Experiment gives TiSi2 (Fddd) a work function of 3.95 eV. When the C49 TiSi2 (001) surface (thickness t = 12.5 Å) is calculated with PW91, the work function is 4.46 eV.
We ran DFT (PBEsol) on the Fe2CoNi (110) surface in P4/mmm (thickness t = 6.1 Å) and found that its work function is 4.95 eV.
When the B20 MnSi (001) surface (thickness t = 6.8 Å) is calculated with DFT (PBEsol), the work function is 4.35 eV.
We ran optB88-vdW on the CoNiGeSi (110) surface in P4mm (thickness t = 8.9 Å) and found that its work function is 4.73 eV.
We ran DFT (PBEsol) on a (0001) film of Ga13C2 (about 12 Å thick, with In for the outermost Ga) and found that its work function is 3.61 eV.
We ran DFT (PBEsol) on the (110) surface of TaVRu2 in P4/mmm (8.3 Å film) and found that its work function is 4.80 eV.
When the L10 NiZn (110) surface (thickness t = 3.8 Å) is calculated with DFT (PBEsol), the work function is 4.52 eV.
When the PdNiSi2 (100) surface in P2_1 (thickness t = 9.1 Å) is calculated with DFT (PBE), the work function is 4.88 eV.
We ran DFT-LDA on an ultrathin sheet of CdHgPCl in R3m (number of layers: 2) (remark: doubtful: the k-mesh, or the interpolation on it, may be too coarse) and found that its work function is 4.81 eV.
We ran DFT (PBE) on the CoNiAl2 (110) surface in Pmm2 (thickness t = 8.7 Å) and found that its work function is 4.54 eV.
When the CoCu (11-20) surface in P-6m2 (thickness t = 4.9 Å) is calculated with DFT (PBEsol), the work function is 4.55 eV.
When the (100) surface of CoFe in Cmmm (6.9 Å film) is calculated with DFT (PBE), the work function is 3.34 eV.
In the lab, the (111) surface of Al (Fm-3m) shows a work function of 4.25 eV (fcc, (111) face). When the fcc Al (111) surface (thickness t = 13.8 Å) is calculated with WC, the work function is 4.09 eV.
We ran rev-vdW-DF2 on an ultrathin sheet of GeSb2SeTe3 in R3m (number of layers: 2) (remark: doubtful) and found that its work function is 5.24 eV.
Measurements on the (110) surface of Fe (Im-3m) find a work function of 5.05 eV (bcc, single crystal, (110) face). We ran DFT (PBEsol) on the bcc Fe (110) surface (thickness t = 5.9 Å) and found that its work function is 5.03 eV.
When the Li4CaN2 (110) surface in I4_1/amd (thickness t = 4.0 Å) is calculated with DFT (PBEsol), the work function is 2.13 eV.